Computed values

## YOs₄B₄ (P4₂/nmc, No. 137), no spin
DFT (PBE) results
volume: 12.0 Å³ per atom

## LaFe₃(BO₃)₄ (lanthanum ferroborate) (R32, No. 155)
DFT (r2SCAN) results
volume: 10.3 Å³ per atom
lab value: volume = 10.09 Å³/atom (diffraction)